Computed values

C14H12N2S4 [P-1]
functional: rVV10
remark: doubtful: the cell isn't fully relaxed
electron effective mass: 1.34 electron masses

HfCr2N [Cmmm]
functional: r2SCAN meta-GGA
density: 10.06 g/cm³
mean distance to the nearest neighbour: 2.027 Å
lattice constant b: 7.534 Å
lattice constant c: 2.979 Å
mean distance from the Cr site to its 2 nearest neighbours: 1.976 Å

Ag₂GeMgSe₄ [P1, No. 1]
functional: BLYP
remark: doubtful: it includes the strain energy of another functional's geometry
energy relative to the I-4 order: 18.82 meV/atom

CGe₃Si₂ [Cm, No. 8], 12 GPa
functional: GFN1-xTB (tight binding)
density of states within about 0.2 eV of the Fermi level: 0.055 states/eV per atom

tribarium tungstate [Fm3̄m, No. 225]
functional: HSE06 hybrid DFT
calculated smallest direct gap: 4.143 eV

BaPbTa₂O₆ (barium lead tantalum oxide) [P4/mmm, No. 123]
functional: HSE06 hybrid DFT
density of states within about 0.2 eV of the Fermi level: 0.213 states/eV per atom

zinc-blende cadmium(II) selenide [F4̄3m, No. 216], +0.75% uniaxial deformation along [111]
functional: DD-RSH-CAM
calculated smallest direct gap: 1.553 eV
expt.: unstrained CdSe (sphalerite, F-43m): band gap = 1.7 eV (300 K, direct)

GaAl2Sb3 [P3m1], P3m1 order with 33% unlike pairs
functional: PBEsol+D3(BJ)
remark: doubtful: it includes the strain energy of another functional's geometry
energy relative to the P63mc order: -0.239 meV/atom

ordered BaIn₂.₅Al₁.₅ [P4̄m2, No. 115], -0.75% biaxial strain parallel to (001)
functional: r2SCAN meta-GGA
volume: 27.2 Å³ per atom

TiAl2 [Pmmn], -1.5% biaxial strain in the (001) plane
functional: DFT (PBEsol)
volume: 15.9 Å³ per atom
expt.: unstrained TiAl2 (Cmmm): volume = 16.09 Å³/atom (diffraction)

KSnAs [P63mc], on the lattice of KSnSb
functional: r2SCAN meta-GGA
hole mass (harmonic mean over directions): 0.385 m_e

Cs2RbAgF6 [Fm-3m]
functional: DFT (PBEsol)
remark: doubtful: the average over energy may be far from the value at the Fermi level itself, and can even change the other way
density of states within about 0.2 eV of the Fermi level: 0.970 states/eV per atom

Cr₄VSe₈ (chromium vanadium selenide) [P3̄m1, No. 164]
functional: DFT (PBEsol)
volume: 18.8 Å³ per atom

Cl₈OPSb [Pnma, No. 62], 0.5 GPa
functional: N12-SX
calculated smallest direct gap: 3.336 eV

V-Mn-Ir-Rh compound VMnIrRh [Pmmm, No. 47], +4.5% equibiaxial strain in (001), other strain components zero
functional: DFT (PBEsol)
remark: doubtful
calculated band gap: 0.00 eV

Ir-Ru compound IrRu₈ [I4/mmm, No. 139]
functional: r2SCAN meta-GGA
volume: 13.7 Å³ per atom